Within LAK, rock-salt GaN (space group Fm-3m, no. 225) is found to have a B0 of 184 GPa. Experiment gives it a bulk modulus of 208 GPa (rock salt, high-pressure phase, bulk sample, high-pressure X-ray diffraction). KGaF4 (space group I-4m2) was studied in DFT (PBEsol), where its B0 equals 26 GPa. Within PET-MAD-S 1.6 (machine-learned potential), InBSb2 (space group P3m1) is found to have a B0 of 54 GPa. CoPd2Si6 (space group P-3m1, no. 164) was studied in PET-OMat-S (machine-learned potential), where its B0 equals 134 GPa. Within PBE+D3(BJ), MgZnBr4 (space group P2/m) is found to have a B0 of 22 GPa. Zn4C3 (space group R-3m) was studied in PET-OMAD-S (machine-learned potential), where its B0 equals 130 GPa. Within PET-OMat-S (machine-learned potential), Al6Co2Pt (space group Immm, no. 71) is found to have a B0 of 119 GPa. Within DFT (PBEsol), GaIn3O8Zn2 (space group R-3m, no. 166) is found to have a B0 of 155 GPa. GaIn2Sb3 (space group Imm2, no. 44) was studied in DFT (LDA), where its B0 equals 49 GPa. Within rVV10, TiInP2 (space group P4/mmm) is found to have a B0 of 91 GPa. Within DFT (PBEsol), Cd4Mg2SeTe5 (space group Pmm2, no. 25) is found to have a B0 of 41 GPa. Within DFT (PBEsol), FeS (space group Fm-3m, no. 225) (remark: not the ground state; doubtful) is found to have a B0 of 86 GPa. As measured, FeS (troilite, P-62c) has a bulk modulus of 82 GPa (single crystal, 298 K, DAC XRD compression). N2SiZn (space group R3m, no. 160) was studied in DFT (LDA), where its B0 equals 200 GPa. PdAl (space group Pm-3m) (on the lattice of PdCu) was studied in DFT (PBEsol), where its B0 equals 242 GPa. Within DFT (PBEsol), K4PdPt (space group R-3m, no. 166) is found to have a B0 of 14 GPa. Within MACE-MPA-0 (machine-learned potential), InN2Sc (space group R-3m, no. 166) is found to have a B0 of 169 GPa. Within PET-OMat-S (machine-learned potential), BrILi2 (space group P4/mmm, no. 123) is found to have a B0 of 21 GPa. Ca2H6Ru (space group Fm-3m, no. 225) was studied in MACE-MPA-0 (machine-learned potential), where its B0 equals 54 GPa. Within PET-OMAD-S (machine-learned potential), SiSn3 (space group P-4m2, no. 115) is found to have a B0 of 47 GPa. Within DFT (LDA), SrMgO2 (space group R-3m) is found to have a B0 of 125 GPa. O2Sc2Se (space group I4/mmm, no. 139) was studied in DFT (PBEsol), where its B0 equals 106 GPa. Within PET-OMat-S (machine-learned potential), HgSTeZn (space group R3m, no. 160) is found to have a B0 of 44 GPa. Within PET-OMat-S (machine-learned potential), Al3Sn (space group Cmmm, no. 65) is found to have a B0 of 59 GPa. Within PET-MAD-S 1.6+D3(BJ) (machine-learned potential), BaBiFZn (space group P4/nmm, no. 129) (remark: doubtful: the cell is unstable against strain in DFT) is found to have a B0 of 40 GPa. rock-salt LaN was studied in SevenNet-l3i5 (machine-learned potential), where its B0 equals 127 GPa. As measured, LaN (Fm-3m) has a bulk modulus of 135 GPa (rocksalt (B1), powder, 300 K, high-pressure XRD). AlO6Sc2Y (space group P-6m2, no. 187) was studied in MACE-MPA-0 (machine-learned potential), where its B0 equals 143 GPa. AsGaPt6 (space group P4/mmm, no. 123) was studied in PET-OMAD-S (machine-learned potential), where its B0 equals 218 GPa. Within PET-OMat-S (machine-learned potential), AuZn4Al5 (space group Cm) is found to have a B0 of 68 GPa. Within MACE-MPA-0 (machine-learned potential), cubic CrN (remark: not the ground state) is found to have a B0 of 145 GPa. Experiment gives it a bulk modulus of 257 GPa (powder, 300 K, synchrotron X-ray diffraction in a large-volume press). Within DFT (LDA), SiGe (space group P63/mmc) is found to have a B0 of 84 GPa. Within MACE-MPA-0+D3(BJ) (machine-learned potential), Al7As4Sb3 (space group R3m) is found to have a B0 of 73 GPa. Within rigid-ion Morse (force field), Al2MgO4 (space group Imma, no. 74) is found to have a B0 of 224 GPa. In experiments on Al2MgO4 (spinel, Fd-3m), the bulk modulus is 194 GPa (K' fixed at 4, high-pressure X-ray diffraction).